Benchmark for AlCl3 (C2/m)

Formation energy
- measured: -704.3 kJ/mol, or -1.825 eV/atom (formation enthalpy, 298.15 K, evaluated thermochemical table)
- measured: -705.5 kJ/mol, or -1.828 eV/atom (formation enthalpy, monoclinic, D0_15 type, 298 K)
- measured: -704 kJ/mol, or -1.82 eV/atom (formation enthalpy, monoclinic, 298.15 K)
- calculated, HSE06: -1.661 eV/atom
- calculated, BEEF-vdW, with its ensemble's spread: -1.642 eV/atom
- calculated, vdW-DF3-opt2: -1.747 eV/atom
- calculated, PET-MAD-S 1.6+D3(BJ) (machine-learned potential): -1.85 eV/atom
- calculated, PBE0: -1.669 eV/atom
- calculated, MACE-MPA-0 (a learned potential that was trained on PBE), at its own relaxed structure and not DFT's: -1.5 eV/atom
- calculated, LDA: -1.895 eV/atom
- calculated, GGA-PBEsol: -1.612 eV/atom
- calculated, r2SCAN+rVV10: -1.856 eV/atom
- calculated, PET-MAD (a learned potential that was trained on r2SCAN), at its own relaxed structure and not DFT's: -1.789 eV/atom
- calculated, GGA-PBE: -1.559 eV/atom
- calculated, PBE+D3(BJ): -1.661 eV/atom
- calculated, PET-OMat-S+D3(BJ) (machine-learned potential): -1.827 eV/atom
- calculated, r²SCAN: -1.782 eV/atom

Volume
- measured: 22.09 Å³/atom (diffraction)
- calculated, optB88-vdW: 22.14 Å³/atom
- calculated, r²SCAN: 23.37 Å³/atom
- calculated, GGA-PBEsol: 24.19 Å³/atom
- calculated, GGA-PBE: 26.7 Å³/atom
- calculated, MACE-MPA-0 (a learned potential that was trained on PBE), at its own relaxed structure and not DFT's: 25.56 Å³/atom
- calculated, PBE0: 26 Å³/atom
- calculated, revPBE+D3(BJ): 21.45 Å³/atom
- calculated, HSE06: 26.01 Å³/atom
- calculated, PET-OMat-S+D3(BJ) (machine-learned potential): 22.27 Å³/atom
- calculated, r2SCAN+D4: 22.37 Å³/atom
- calculated, r2SCAN+rVV10: 22.05 Å³/atom
- calculated, r2SCAN0: 23.21 Å³/atom
- calculated, vdW-DF3-opt2: 21.9 Å³/atom
- calculated, SCAN: 22.96 Å³/atom

Density
- measured: 2.44 g/cm³ (288 to 298 K)
- measured: 2.4 g/cm³ (298 K)
- measured: 2.48 g/cm³ (298 K)
- measured: 2.47 g/cm³ (298 K)
- calculated, r2SCAN+D3(BJ): 2.496 g/cm³
- calculated, rev-vdW-DF2: 2.49 g/cm³
- calculated, r2SCAN+rVV10: 2.51 g/cm³
- calculated, PBE+D3(BJ): 2.475 g/cm³
- calculated, r²SCAN: 2.37 g/cm³
- calculated, r2SCAN+D4: 2.47 g/cm³

Cohesive energy
- measured: 333.6 kcal/mol, or 3.617 eV per atom
- measured: 1395.6 kJ/mol, or 3.6161 eV per atom (298 K, enthalpy of atomisation at 298.15 K)
- measured: 3.59 eV per atom (heats of formation)
- calculated, r2SCAN+rVV10: 3.78 eV/atom
- calculated, RPA, on the r2SCAN+rVV10 structure: 3.51 eV/atom
- calculated, AFQMC, on the r2SCAN+rVV10 structure: 3.76 eV/atom
- calculated, diffusion Monte Carlo, on the r2SCAN+rVV10 structure: 3.72 eV/atom
- calculated, r²SCAN: 3.65 eV/atom